{"compound": "beryllium zinc sulfide BeZn2S3", "space_group": "R3m, #160", "method": "PET-OMat-S+D3(BJ) (machine-learned potential)", "cell volume per atom [Å³/atom]": 17.6}
{"compound": "O3 Si1 Zn1", "space_group": "Ibam, #72", "method": "r2SCAN", "cell volume per atom [Å³/atom]": 13.9, "experimental value": "O3 Si1 Zn1 (C2/c): volume = 11.05 Å³/atom (diffraction)"}
{"compound": "Ag1 Au1 Ba1 Ge1 Sn1", "space_group": "C2, #5", "method": "optB86b-vdW", "cell volume per atom [Å³/atom]": 24.7}
{"compound": "intermetallic Ti2TaSn", "space_group": "Cmcm, #63", "method": "PET-OMat-S (machine-learned potential)", "cell volume per atom [Å³/atom]": 18.1}
{"compound": "strontium arsenide Sr3As2", "space_group": "P-3m1, #164", "method": "r2SCAN", "remark": "doubtful: it relaxed to a cell whose proportions differ from the given one's by over 8%", "cell volume per atom [Å³/atom]": 33.4}
{"compound": "lanthanum scandium indium oxide La2ScInO6", "space_group": "R-3, #148", "method": "HSE06", "cell volume per atom [Å³/atom]": 13.6}
{"compound": "Ti3Mo5", "space_group": "P-4m2", "method": "PET-OMAD-S (machine-learned potential)", "cell volume per atom [Å³/atom]": 15.3}
{"compound": "praseodymium chromium oxide PrCrO3", "space_group": "R-3c, #167", "method": "r2SCAN", "cell volume per atom [Å³/atom]": 11.5, "experimental value": "PrCrO3 (Pm-3m): volume = 11.77 Å³/atom (diffraction)"}